Calculated properties

rock salt rubidium bromide (Fm-3m), on the r2SCAN+rVV10 structure
functional: G₀W₀@HSE06
theoretical direct band gap: 7.64 eV
measured: band gap = 7.51 eV (NaCl structure)

Fe2As (P4/nmm)
functional: OFR2
spin magnetic moment of Fe: 2.59 μB
measured: ordered moment = 2.05 μB (Cu2Sb type, for Fe, site M(II))

calomel (mercury(I) chloride)
functional: PBEsol
average volume per atom: 27.0 Å3/atom
measured: volume = 27.35 Å³/atom (diffraction)

jadarite B3HLiNaO8Si
functional: SCAN
formation energy: -2.54 eV per atom

Ba2CuO6Te (C2/m)
functional: BEEF-vdW
remark: it relaxed far from the starting structure
spin magnetic moment of Cu: 0.54 μB

ceria (cerium dioxide) (Fm-3m)
functional: PBE
theoretical direct band gap: 1.94 eV
measured: smallest direct gap = 3.37 eV (fluorite, powder, diffuse reflectance)

GeLi2PbS4 (I-42m), on the r2SCAN structure
functional: PBEsol with ACBN0's U's
theoretical electronic band gap: 3.14 eV
measured: band gap = 2.41 eV (tetragonal)

Nd10OSe14 (I41/acd)
functional: r2SCAN+rVV10
average volume per atom: 25.3 Å3/atom
measured: volume = 25.10 Å³/atom (293 K, diffraction)

FeRh2Sn (I4/mmm)
functional: r2SCAN+rVV10
lattice parameter a: 4.118 Å
c-axis lattice parameter: 6.974 Å
measured: a = 4.15, c = 6.912 Å (tetragonally distorted Heusler, 293 K)

Cu3Mg(OH)6Cl2 (P-3m1)
functional: HSEsol
theoretical direct band gap: 3.97 eV

magnetite (ferroferric oxide)
functional: r2SCAN+D4
lattice parameter a: 8.392 Å
measured: a = 8.396 Å (spinel, powder, crystallite size 95 nm, X-ray diffraction)

spinel cadmium chromite
functional: optB86b-vdW
remark: in its own antiferromagnetic order
net magnetic moment μ: 0.00 μB per atom